{"compound": "tetragonal La2NiO2", "space_group": "I4/mmm, no. 139", "method": "GGA-PBEsol", "average volume per atom [Å³/atom]": 19.5}
{"compound": "trigonal Ba2SH2", "space_group": "P-3m1, no. 164", "system": "at 8 GPa", "method": "vdW-DF3-opt2", "average volume per atom [Å³/atom]": 21.6}
{"compound": "orthorhombic La3Y3Hg3Mg2Al", "space_group": "Imm2, no. 44", "method": "GGA-PBEsol", "average volume per atom [Å³/atom]": 26.8}
{"compound": "orthorhombic Ba4SiGeO8", "space_group": "Pmn21, no. 31", "method": "PBE0-1/3", "average volume per atom [Å³/atom]": 16.4}
{"compound": "orthorhombic Zr4N4At3Br", "space_group": "Fmm2, no. 42", "method": "rVV10", "average volume per atom [Å³/atom]": 25.1}
{"compound": "monoclinic SnPbGe3Si3", "space_group": "Pm, no. 6", "method": "r2SCAN meta-GGA", "average volume per atom [Å³/atom]": 24.9}
{"compound": "cubic Ti3Pt", "space_group": "Pm-3n, no. 223", "method": "r2SCAN meta-GGA", "average volume per atom [Å³/atom]": 15.8, "measured": "volume = 15.91 Å³/atom (diffraction)"}
{"compound": "rhombohedral NaLiSe", "space_group": "R-3m, no. 166", "method": "PBEsol+D3", "average volume per atom [Å³/atom]": 19.7}
{"compound": "orthorhombic ordered Mo0.25W0.75", "space_group": "Immm, no. 71", "system": "+1% biaxial strain in the (010) plane", "method": "GGA-PBEsol", "average volume per atom [Å³/atom]": 15.8}
{"compound": "Mg2Pb2SnS5", "space_group": "R3m", "system": "+1.2% uniaxial strain along [0001]", "method": "vdW-DF-C09", "average volume per atom [Å³/atom]": 22.6}
{"compound": "rhombohedral CsIrSe2", "space_group": "R3m, no. 160", "method": "r2SCAN meta-GGA", "average volume per atom [Å³/atom]": 25.7}
{"compound": "Cu3TaS2Te2", "space_group": "Cmm2", "system": "+3% uniaxial strain along [010]", "method": "PET-MAD-S 1.6 (machine-learned potential)", "average volume per atom [Å³/atom]": 24.0}
{"compound": "rhombohedral ordered Sn0.4Si0.1Ge0.5", "space_group": "R3m, no. 160", "method": "rev-vdW-DF2", "average volume per atom [Å³/atom]": 28.1}
{"compound": "tetragonal CaNiSn3", "space_group": "I4mm, no. 107", "method": "r2SCAN meta-GGA", "average volume per atom [Å³/atom]": 23.7}
{"compound": "Hf2ZrCuN", "space_group": "P4/mmm", "method": "HISS", "average volume per atom [Å³/atom]": 16.7}
{"compound": "hexagonal RuRh", "space_group": "P-6m2, no. 187", "method": "DFT-LDA", "average volume per atom [Å³/atom]": 13.2}